[PBE] HfSnS4 (Imma, No. 74): cell length a = 7.334 Å, b-axis length = 7.428 Å, c = 10.61 Å
[HSE06] CrI3, ultrathin sheet: ionization energy = 6.52 eV
[PBE] LiCuIn2Se4 (I-4), neutral Se vacancy, 32-atom cell, from the pure elements: E_f = 1.95 eV
[PBE] ScTlSe2(11-20) surface (R-3m, No. 166), 7.8 Å thick layer: calculated minimum direct energy gap = 1.554 eV
[HSE06@PBE] CdTe(110) surface, 6.9 Å thick layer: CBM depth below vacuum = 3.45 eV; vs observed: CdTe (F-43m): electron affinity 4.28 eV
[optB88-vdW] ordered GaSb0.4P0.4As0.2 (P1, No. 1): cell volume per atom = 25.2 Å^3/atom
[r²SCAN] GeZrO4 (Cmmm), (100) surface, 9.8 Å film: ionization energy = 7.89 eV
[PBEsol] NbGaC2(11-20) surface (P-3m1, No. 164), 5.3 Å thick layer: calculated energy gap = 0.00 eV
[SevenNet-0 (machine-learned potential)] Mg2SnSiN4 (I-4) (remark: without LO-TO splitting): highest-frequency Γ mode without LO–TO splitting = 771 cm-1
[PET-OMat-S (machine-learned potential)] Si2CGe (R3m): E_f = 0.34 eV per atom
[PBEsol] ordered CsBr0.75Cl0.25 (Im-3m, No. 229): cell volume per atom = 37.2 Å^3/atom
[r²SCAN] W3Ge2Si4(100) surface (Fmm2, No. 42), 9.2 Å thick layer: average DOS within approximately ±0.2 eV of the Fermi level = 0.498 states/eV per atom
[PBE] InGa2Al2As5 (Cm), (010) surface, 6.2 Å film: CBM depth below vacuum = 4.73 eV
[LDA] CaAu2Cd (Fm-3m, No. 225): average DOS within approximately ±0.2 eV of the Fermi level = 0.382 states/eV per atom, mean Fermi speed = 9.209 10⁵ m/s
[PBE+D3(BJ)] Sn3Se2S4 (P-1, No. 2), ultrathin sheet, 1-layer: average nearest-neighbor distance = 2.610 Å, thickness t measured between outermost atomic centres = 3.263 Å, cell length a = 6.437 Å, b-axis length = 11.15 Å
[r²SCAN] CoFe (C2/m, No. 12), neutral Co monovacancy (V_Co) (14-fold site), calculated in a cell of 24 atoms: average DOS within approximately ±0.4 eV of the Fermi level = 0.493 states/eV per atom, spin polarisation in the vicinity of the Fermi level = -44.61 %, net magnetic moment of the simulation cell (spin only) = 54.11 Bohr magnetons, highest spin moment of any atom = 3.041 Bohr magnetons
[r²SCAN] B8N7P (Pm) (remark: doubtful: the average over energy may be far from the value at the Fermi level itself, and can even change the other way): average DOS within approximately ±0.4 eV of the Fermi level = 0.002 states/eV per atom
[PBE] AgTlTe(010) surface (Pnma, No. 62), 9.9 Å thick layer: CBM depth below vacuum = 3.49 eV
[PBE] PbSi5C6 (P3m1, No. 156), neutral C monovacancy (V_C) (site 1 of 6), calculated in a cell of 36 atoms: maximum host-atom displacement = 0.143 Å
[PBE] PbGe(110) surface (F-43m, No. 216), 13.6 Å thick layer: work function Φ = 4.27 eV
[HSE06+D3(BJ)] ordered Ge2.5Si0.5N4 (Pm, No. 6): calculated max. energy gap near EF = 4.134 eV, calculated energy of the lowest unoccupied state relative to the highest occupied state = 4.134 eV
[PBEsol] ordered Cd0.5Hg0.5S0.75Se0.25(11-20) surface (P3m1, No. 156), 10.7 Å thick layer: ionization energy = 5.64 eV
[rev-vdW-DF2] MoSSe (P-6m2, No. 187), neutral Mo on the Se site (Mo_Se), calculated in a cell of 24 atoms: net magnetic moment of the simulation cell (spin only) = 2.002 Bohr magnetons, highest spin moment of any atom = 1.480 Bohr magnetons
[PBEsol] IrPtGe2 (Pmn21), (010) surface, 11.0 Å film: average DOS within approximately ±0.2 eV of the Fermi level = 0.511 states/eV per atom
[PET-OMat-S (machine-learned potential)] orthorhombic PtSi: cell volume per atom = 15.3 Å^3/atom; vs observed: volume 14.95 Å³/atom (diffraction)
[MACE-MPA-0 (machine-learned potential)] WSiC2 (Pmn21): Voigt–Reuss–Hill shear modulus = 89.36 GPa, Hill-averaged Young's modulus = 230.4 GPa, Hill-averaged Poisson ratio = 0.289, polycrystalline longitudinal sound velocity = 5.946 km/s, S-wave velocity of the polycrystalline material = 3.237 km/s, θD^el = 476.5 K
[optB88-vdW] AlB2-type YB2(11-20) surface, 11.5 Å thick layer: average DOS within approximately ±0.2 eV of the Fermi level = 0.389 states/eV per atom
[MACE-MPA-0+D3(BJ) (machine-learned potential)] In5GaAs2P4 (Pm, No. 6): Voigt–Reuss–Hill shear modulus = 26.77 GPa, Hill-averaged Young's modulus = 70.99 GPa, highest phonon frequency at q = 0 for the cell used in the calculation = 337.2 cm-1, mixing enthalpy with respect to Pm In5GaP6 and Pm In5GaAs6 = 2.980 meV per atom
[LDA] Cu2NI (I-4m2, No. 119): E_f = 0.16 eV per atom
[r²SCAN] InGa2Al3As6 (P1): calculated energy gap = 1.11 eV
[MACE-MPA-0 (machine-learned potential)] MnFe2Pt2Ni7 (Pmm2): bulk modulus B = 206 GPa
[HSE06@PBE] 4H-SiC(10-10) surface, slab thickness 8.0 Å, H-passivated: calculated energy gap = 3.77 eV; vs observed: bulk SiC (4H, P63mc): band gap 3.3 eV